First-principles data

compound  space group  case  expt.  theory  remark  result
HfPtS4  P2/m  atomically thin sheet, 3 monolayers  -  optB88-vdW  doubtful: the cells may differ in a second way, such as a distortion that only some of them made, so their differences needn't come from the stated change  electron effective mass 0.41 electron masses
Hf3Zr3C2N2  P1  S substituting for N (next to 4 Hf and 2 Zr), 1/6 substitution  -  LDA  -  density of states within about 0.4 eV of the Fermi level 0.499 states/eV per atom
ordered WS0.5Se1.5  P3m1  Te substituting for S, 1/4 substitution  -  GGA-PBE  doubtful: it includes the strain energy of another functional's geometry  substitution energy 1.3 eV
beta-brass (CuZn)  Pm-3m  (110) surface, 10.5 Å film  -  r2SCAN+D3(BJ)  -  work function 4.7 eV
YRu2Si2  I4/mmm  neutral Ru monovacancy, 25 atoms per supercell, pure elements as reference  -  GGA-PBEsol  -  formation energy 2.5 eV
SnHfGe2  R3m  (11-20) surface, 17.4 Å film  -  PET-OMat-S (machine-learned potential)  doubtful: the cells may differ in a second way, such as a distortion that only some of them made, so their differences needn't come from the stated change  surface energy -0.9 J/m²
ScRuP  P-62m  -  -  GGA-PBE  -  formation energy -1.2 eV per atom
ordered Si0.5Sn0.5(11-20)  P6_3mc  H-terminated 8.5 Å slab  -  HSE06@PBE  -  ionization energy 5.1 eV
WAs(110)  I4_1md  d_slab = 5.9 Å  -  AM05  -  work function 4.3 eV
Li2Sn5(100)  P4/mbm  d_slab = 5.1 Å  -  RPBE+D3  -  density of states within about 0.2 eV of the Fermi level 0.446 states/eV per atom
ordered W0.5Mo0.5Te2  P-6m2  neutral Mo antisite on the W site, referenced to the elemental phases, 24 atoms per supercell, biaxial ε∥ = -1.5% in (0001)  -  optB88-vdW  doubtful: it includes the strain energy of another functional's geometry  formation energy -0.6 eV
CsLiTeO4(100)  I-4  d_slab = 6.0 Å  -  HSE06@PBE  -  computed smallest direct gap 4.925 eV
ZrS3  -  atomically thin sheet  -  HSE03  -  ionization energy 6.4 eV
PdNiSi2(100)  Pmn2_1  d_slab = 6.8 Å  -  r2SCAN+rVV10  -  surface energy 1.9 J/m²
CuSnO2  P4mm  -  -  rev-vdW-DF2  -  volume 16 Å³ per atom
2H-WS2  P6_3/mmc  atomically thin sheet, 2 monolayers  WS2 (R3m): ionisation energy = 5.74 eV (film, 1 layer)  LDA  -  ionization energy 5.5 eV